Computed values

evGW@r²SCAN predicts that chalcopyrite ZnSnAs2 (space group I-42d) (+1% biaxial strain in the (001) plane, other dimensions held) has a calculated smallest direct gap of 0.525 eV. In experiments on unstrained ZnSnAs2 (I-42d), the band gap is 0.65 eV.

r2SCAN meta-GGA predicts that InHg2KSe4 (space group I222) has a calculated smallest direct gap of 1.885 eV.